formula, space group, case, measured, theory, remark, result
NaLuTi2O6, Amm2, at 7.5 GPa, -, GGA-PBE, -, largest Na–ligand distance in the first coordination shell 2.691 Å; volume change -5.414 %
LaYFe2O6, P4/mmm, -, -, TPSS, -, net magnetization 0.57 μB per atom
LiCu7O4, C2/m, -, -, mBJ, doubtful, direction-averaged hole mass m_h (harmonic mean) 0.678 mₑ
T-La2CuO4, I4/mmm, +3.6% biaxial strain in the (110) plane, -, GGA-PBE, -, DOS near E_F (about ±0.2 eV) 0.156 states/eV per atom; E_strained − E_unstrained 23.24 meV atom⁻¹; mean in-plane stress (negative in compression) 7.291 GPa
Ti2GeSi3, C2, -, -, GGA-PBE, -, DOS near E_F (about ±0.2 eV) 0.377 states/eV per atom
MgSc2PbO6, P-6m2, -, -, GGA-PBE, -, calculated density 5.386 g cm⁻³; mean NN distance 2.058 Å; lattice constant a 3.600 Å; c-axis lattice parameter 11.47 Å; mean distance d_avg of the 5 nearest atoms from the Mg site 2.036 Å
W3MoS5Se3, Pm, at 6 GPa, -, LDA, -, theoretical E_g^dir 1.099 eV
YBiAl2O6, I-42m, -, -, HSE06@PBE, -, theoretical bandgap 3.89 eV
cubic perovskite potassium niobate, -, +2.4% uniaxial strain along [111], unstrained KNbO3 (P4mm): volume = 12.98 Å³/atom (diffraction), GGA-PBE, -, average volume per atom 13.1 A^3/atom
Mn2AlP, P2_1, -, -, GGA-PBE, -, mean distance d_avg of the 7 nearest atoms from the P site 2.421 Å
CdAl2GeO6, R3, +1.5% shear strain between [1-100] and [11-20], -, HSE06@PBE, -, theoretical E_g^dir 4.256 eV
Li4SrSe2Br2, P4/mmm, on the lattice of Li4SrSe2I2, -, r²SCAN, -, theoretical E_g^dir 3.164 eV
ScInO3, C2/m, -, -, GGA-PBEsol, -, mean distance d_avg of the 4 nearest atoms from the In site 2.111 Å
ZrTa2W2Cr, C2/m, -, -, GGA-PBEsol, -, min. optical phonon freq. at Γ (imag. as negative) 95.47 cm⁻¹
Mn2Ta2O7, Fd-3m, "+1.6% biaxial strain in the (001) plane, other dimensions held", -, GGA-PBE, not the ground state, net magnetization 0.91 μB per atom
tungsten phosphide (WP), P6_3mc, -, -, GGA-PBEsol, -, DOS near E_F (about ±0.2 eV) 0.638 states/eV per atom; average band velocity magnitude at E_F 4.718 10⁵ m/s; energy relative to the WC-type phase 561.4 meV atom⁻¹
Si3C, P-4m2, "+3.6% biaxial strain in the (001) plane, other dimensions held", -, LDA, -, DOS near E_F (about ±0.2 eV) 0.093 states/eV per atom; E_strained − E_unstrained 30.41 meV atom⁻¹; mean in-plane stress (negative in compression) 9.250 GPa
NiAs-type SnCu, -, -1.5% uniaxial strain along [0001], "unstrained SnCu (NiAs type, P63/mmc): a = 4.198, c = 5.096 Å", GGA-PBEsol, -, lattice constant a 4.141 Å; c-axis lattice parameter 4.897 Å; calculated density 8.321 g cm⁻³; mean NN distance 2.567 Å; shortest center-to-vertex distance in the Sn coordination polyhedron 2.686 Å; largest Sn–ligand distance in the first coordination shell 2.686 Å
Hf2ZrCAs, R3m, -, -, r²SCAN, -, ΔE_f -0.76 eV per atom
HfSnCl8, P2, "-4.5% uniaxial strain along [100], other dimensions held", -, GGA-PBE, -, conduction-band effective mass 2.43 mₑ
YScGaN3, Imm2, on the lattice of YScAlN3, -, r²SCAN, -, conduction-band effective mass 0.37 mₑ
Al3N2As, P3m1, -, -, LDA+SOC, -, DOS near E_F (about ±0.2 eV) 0.180 states/eV per atom
alpha-NaFeO2-type potassium bismuth sulfide, -, -, -, MACE-MPA-0 (machine-learned potential), -, min. optical phonon freq. at Γ (imag. as negative) 68.79 cm⁻¹
zinc-blende ZnSe, -, +1% biaxial strain in the (001) plane, "unstrained ZnSe (zinc blende, F-43m): highest zone-centre phonon = 205 cm⁻¹ (powder, 300 K, Raman scattering)", GGA-PBE, without LO-TO splitting, highest-frequency Γ mode without LO–TO splitting 193 cm⁻¹
Cu2AlGaS4, P-3m1, -, -, SevenNet-0 (machine-learned potential), -, average volume per atom 19.4 A^3/atom
La2ScYO6, P4/mmm, -, -, GGA-PBEsol, doubtful, direction-averaged hole mass m_h (harmonic mean) 0.688 mₑ
Ta2Co, I4/mcm, +2% biaxial strain in the (001) plane, -, GGA-PBE, -, lattice strain Δd/d_0 of the (001) planes -1.593 %
In4PAs3, R3m, +1.2% uniaxial strain along [11-20], -, MACE-MPA-0 (machine-learned potential), -, average volume per atom 29.0 A^3/atom
Sn3Si7, R3m, -, -, GFN1-xTB (tight binding), without LO-TO splitting, highest-frequency Γ mode without LO–TO splitting 467 cm⁻¹
rock-salt PbTe, Fm-3m, +2% uniaxial strain along [001], -, PET-OMAD-S (machine-learned potential), -, E_strained − E_unstrained 4.209 meV atom⁻¹; longitudinal stress in uniaxial tension (+) or compression (−) 1.925 GPa
Ba2VIrO6, Fm-3m, -, -, r²SCAN, -, net magnetization 0.00 μB per atom
AgSb2GaSe5, P3m1, -, -, PBE+D3(BJ), -, DOS near E_F (about ±0.2 eV) 0.223 states/eV per atom